rVV10 gives Sn$_{6}$H$_{12}$N$_{3}$OP (R3m) (remark: doubtful) a reciprocal of the direction-averaged inverse hole effective mass of 7.629 m_e.
Measurements on WSe2 (2H (Bernal-stacked) bilayer, P63/mmc) find a hole mass of 0.38 m_e (few layers, 2 layers, scanning SET compressibility). rev-vdW-DF2 predicts that 2H-WSe$_{2}$ (+2.25% shear strain between [11-20] and [1-100]) has a reciprocal of the direction-averaged inverse hole effective mass of 0.896 m_e, a total energy per atom referenced to zero strain of 2.501 meV/atom and a shear stress of 1.725 GPa.